First-principles data

| Compound | Space group | Functional | Calculated band gap [eV] | measured |
|---|---|---|---|---|
| NbS$_{2}$ | P-6m2, No. 187 | HSE03 | 0.0 | NbS2 (P63/mmc): band gap 0 eV (a metal, no gap) |
| SnS2 | R-3m | rev-vdW-DF2 | 1.1 | SnS2 (P-3m1): band gap 2.34 eV (indirect absorption edge at 5-300 K) |